{"compound": "MgO", "space_group": "Fm-3m", "experiment": "longitudinal speed of sound = 9.709 km/s (rock salt, 293 K, Hill average of single-crystal constants, resonance), transverse speed of sound = 5.963 km/s (polycrystal, 308 K, ultrasonic interferometry), Debye temperature = 946 K (calorimetric, low-temperature limit)", "method": "r2SCAN", "longitudinal velocity of sound [km s⁻¹]": 9.89, "transverse sound velocity [km s⁻¹]": 6.17, "Debye temperature TD [K]": 963}
{"compound": "pyrite iron disulphide", "experiment": "longitudinal speed of sound = 8.4 km/s (pyrite), transverse speed of sound = 5.05 km/s (pyrite, mean value for mineral), Debye temperature = 630 K (representative value)", "method": "optB86b-vdW", "longitudinal velocity of sound [km s⁻¹]": 8.32, "transverse sound velocity [km s⁻¹]": 5.26, "Debye temperature TD [K]": 728}
{"compound": "gallium antimonide", "experiment": "longitudinal speed of sound = 4.26 km/s (298 K), transverse speed of sound = 2.52 km/s, Debye temperature = 267 K", "method": "BEEF-vdW", "longitudinal velocity of sound [km s⁻¹]": 3.87, "transverse sound velocity [km s⁻¹]": 2.31, "Debye temperature TD [K]": 241}
{"compound": "A15 vanadium-gallium", "space_group": "Pm3̄n, cubic", "experiment": "Debye temperature = 310 K (A15, calorimetric)", "method": "r²SCAN+D4", "longitudinal velocity of sound [km s⁻¹]": 5.87, "transverse sound velocity [km s⁻¹]": 3.18, "Debye temperature TD [K]": 440}
{"compound": "hcp scandium", "space_group": "P6₃/mmc, hexagonal", "experiment": "longitudinal speed of sound = 5.57 km/s (polycrystal, transducer transit time), transverse speed of sound = 3.07 km/s (polycrystal, transducer transit time), Debye temperature = 360 K (hcp)", "method": "MS2", "longitudinal velocity of sound [km s⁻¹]": 6.07, "transverse sound velocity [km s⁻¹]": 3.60, "Debye temperature TD [K]": 407}
{"compound": "hcp hafnium", "space_group": "P6₃/mmc, hexagonal", "experiment": "longitudinal speed of sound = 3671 m/s, or 3.671 km/s (hcp, 293 K), transverse speed of sound = 2000 m/s (hcp), Debye temperature = 252 K (hex)", "method": "MS2", "longitudinal velocity of sound [km s⁻¹]": 3.78, "transverse sound velocity [km s⁻¹]": 2.10, "Debye temperature TD [K]": 250}
{"compound": "pyrochlore neodymium zirconate", "experiment": "Debye temperature = 514 K (pyrochlore, powder, calorimetric, heat capacity)", "method": "BLYP", "longitudinal velocity of sound [km s⁻¹]": 6.65, "transverse sound velocity [km s⁻¹]": 3.75, "Debye temperature TD [K]": 508}
{"compound": "Na₂Ti₂As₂O", "space_group": "I4/mmm, tetragonal", "method": "PBE", "longitudinal velocity of sound [km s⁻¹]": 5.31, "transverse sound velocity [km s⁻¹]": 3.08, "Debye temperature TD [K]": 377}
{"compound": "hexagonal close-packed osmium", "experiment": "longitudinal speed of sound = 5750 m/s (polycrystal, 293 K), transverse speed of sound = 3340 m/s (hcp), Debye temperature = 500 K (hexagonal)", "method": "PBEsol", "longitudinal velocity of sound [km s⁻¹]": 5.97, "transverse sound velocity [km s⁻¹]": 3.53, "Debye temperature TD [K]": 484}
{"compound": "A15 Nb₃Au", "experiment": "Debye temperature = 280 K (A15, calorimetric)", "method": "vdW-DF3-opt2", "longitudinal velocity of sound [km s⁻¹]": 4.98, "transverse sound velocity [km s⁻¹]": 2.38, "Debye temperature TD [K]": 297}
{"compound": "matlockite-type barium fluoride chloride", "method": "BLYP", "longitudinal velocity of sound [km s⁻¹]": 3.76, "transverse sound velocity [km s⁻¹]": 1.98, "Debye temperature TD [K]": 225}
{"compound": "indium(III) nitride", "experiment": "Debye temperature = 660 K (298 K)", "method": "PBE+D3", "longitudinal velocity of sound [km s⁻¹]": 5.40, "transverse sound velocity [km s⁻¹]": 2.78, "Debye temperature TD [K]": 369}
{"compound": "PtTe", "space_group": "R3̄m, rhombohedral", "method": "LAK", "longitudinal velocity of sound [km s⁻¹]": 2.56, "transverse sound velocity [km s⁻¹]": 1.34, "Debye temperature TD [K]": 143}
{"compound": "PbTaSe2", "space_group": "P-6m2", "experiment": "Debye temperature = 161 K (from the low-temperature heat capacity, on a single crystal)", "method": "OFR2", "longitudinal velocity of sound [km s⁻¹]": 3.24, "transverse sound velocity [km s⁻¹]": 1.54, "Debye temperature TD [K]": 157}
{"compound": "barium nickel tungstate", "space_group": "Fm3̄m, cubic", "method": "r²SCAN+D4", "longitudinal velocity of sound [km s⁻¹]": 5.68, "transverse sound velocity [km s⁻¹]": 3.17, "Debye temperature TD [K]": 444}
{"compound": "hexagonal Sc₃In", "space_group": "P6₃/mmc, hexagonal", "experiment": "Debye temperature = 343 K (from elastic constants, sound velocity)", "method": "vdW-DF2", "longitudinal velocity of sound [km s⁻¹]": 4.91, "transverse sound velocity [km s⁻¹]": 2.81, "Debye temperature TD [K]": 322}
{"compound": "marcasite chromium diantimonide", "experiment": "Debye temperature = 281 K (orthorhombic marcasite, single crystal, calorimetric, heat capacity)", "method": "RPBE", "longitudinal velocity of sound [km s⁻¹]": 4.13, "transverse sound velocity [km s⁻¹]": 2.46, "Debye temperature TD [K]": 279}
{"compound": "CaBi2", "space_group": "Cmcm", "experiment": "Debye temperature = 157 K (orthorhombic ZrSi2 type, single crystal, calorimetric, low-temperature specific heat in 500 Oe)", "method": "LDA", "longitudinal velocity of sound [km s⁻¹]": 2.98, "transverse sound velocity [km s⁻¹]": 1.61, "Debye temperature TD [K]": 173}
{"compound": "nickel orthotellurate", "space_group": "R3, rhombohedral", "method": "r²SCAN+rVV10", "longitudinal velocity of sound [km s⁻¹]": 6.90, "transverse sound velocity [km s⁻¹]": 3.68, "Debye temperature TD [K]": 563}
{"compound": "B1 rubidium bromide", "experiment": "longitudinal speed of sound = 2.58 km/s (B1, polycrystal), transverse speed of sound = 1.37 km/s (B1, polycrystal), Debye temperature = 131 K (calorimetric, limit T to 0 K)", "method": "rVV10", "longitudinal velocity of sound [km s⁻¹]": 2.76, "transverse sound velocity [km s⁻¹]": 1.47, "Debye temperature TD [K]": 131}
{"compound": "LuCoC₂", "space_group": "Amm2, orthorhombic", "experiment": "Debye temperature = 444 K (orthorhombic CeNiC2-type, calorimetric, low temperature specific heat)", "method": "LDA", "longitudinal velocity of sound [km s⁻¹]": 6.01, "transverse sound velocity [km s⁻¹]": 3.40, "Debye temperature TD [K]": 505}
{"compound": "titanium mononitride", "experiment": "longitudinal speed of sound = 9.4 km/s (Brillouin scattering), transverse speed of sound = 5.72 km/s (Brillouin scattering), Debye temperature = 636 K (B1, calorimetric, computed per mole of metal atoms only, low-temperature specific heat)", "method": "rev-vdW-DF2", "longitudinal velocity of sound [km s⁻¹]": 10.1, "transverse sound velocity [km s⁻¹]": 6.00, "Debye temperature TD [K]": 932}
{"compound": "beta-FeSe", "space_group": "P4/nmm", "experiment": "Debye temperature = 200 K (roughly, from the speeds of sound, on a single crystal)", "method": "MS2", "longitudinal velocity of sound [km s⁻¹]": 2.57, "transverse sound velocity [km s⁻¹]": 1.61, "Debye temperature TD [K]": 159}
{"compound": "rock-salt lead sulphide", "experiment": "longitudinal speed of sound = 3450 m/s (300 K, ultrasonic pulse-echo), transverse speed of sound = 1910 m/s, or 1.91 km/s (NaCl type), Debye temperature = 227 K (200 K, calorimetric)", "method": "revTPSS", "longitudinal velocity of sound [km s⁻¹]": 3.59, "transverse sound velocity [km s⁻¹]": 2.00, "Debye temperature TD [K]": 213}